DFT results

[MACE-MPA-0 (machine-learned potential)] Cd2SSe (P3m1, #156), (11-20) plane strained biaxially by +3%: volume = 29.1 Å³ per atom
[SevenNet-l3i5 (machine-learned potential)] LiAlHf2O6 (Pmm2, #25): volume = 12.9 Å³ per atom
[GGA-PBE] Hf3Al3C5 (P6_3/mmc, #194), (0001) plane strained biaxially by +0.5%: lattice constant a = 3.345 Å, lattice constant c = 27.42 Å, density = 8.457 g/cm³, mean distance to the nearest neighbour = 2.139 Å, shortest distance from Hf to its first shell of neighbours = 2.287 Å, longest distance from Hf to its first shell of neighbours = 2.472 Å
[r²SCAN] GaAl4As5 (Cm, #8), -1% strain applied along the [001] axis: lattice constant a = 13.30 Å, lattice constant b = 4.023 Å, lattice constant c = 9.730 Å, density = 4.038 g/cm³, mean distance to the nearest neighbour = 2.444 Å, shortest distance from As to its first shell of neighbours = 2.442 Å
[GGA-PBE] WGeSi (I4mm, #107), (001) plane strained biaxially by +2%: density of states within about 0.2 eV of the Fermi level = 0.158 states/eV per atom, mean Fermi velocity = 4.610 10⁵ m/s, energy relative to the unstrained cell = 15.35 meV/atom, mean in-plane stress, positive in tension = 8.236 GPa
[HSE06@PBE] tetragonal LaOBiS2, -0.75% strain applied along the [110] axis: computed band gap = 1.25 eV [measured: unstrained LaOBiS2 (layered BiS2-type, P4/nmm): band gap = 1.1 eV (ceramic, 300 K, ultraviolet photoemission)]
[PBE+U] MnBiSbTe4, 2D sheet, biaxial strain ε∥ = +2.4%: electron affinity = 4.37 eV
[GFN1-xTB (tight binding)] Ti4SeS7, sheet, +1.5% uniaxial strain along a shortest lattice vector, other dimensions held (remark: doubtful: the cells may differ in a second way, such as a distortion that only some of them made, so their differences needn't come from the stated change): computed smallest direct gap = 0.425 eV
[GGA-PBEsol] Nb2WCrN2 (P4mm, #99): volume = 11.6 Å³ per atom
[GGA-PBE] 4H-SiC, +2% biaxial strain in (11-20), no Poisson relaxation: mean electron mass = 0.36 electron masses [measured: unstrained SiC (4H, P63mc): electron mass = 0.36 m_e (conductivity)]
[PET-OMAD-S+D3(BJ) (machine-learned potential)] BiSbSe2Te (R3m, #160): shear modulus (Hill average) = 23.39 GPa, Young's modulus (Hill average) = 60.31 GPa, elastic constant C11 = 81.48 GPa, elastic constant C12 = 27.04 GPa, elastic constant C13 = 37.45 GPa, elastic constant C33 = 63.43 GPa
[WC] AsI3, sheet, +0.5% biaxial strain in its plane: electron affinity = 3.92 eV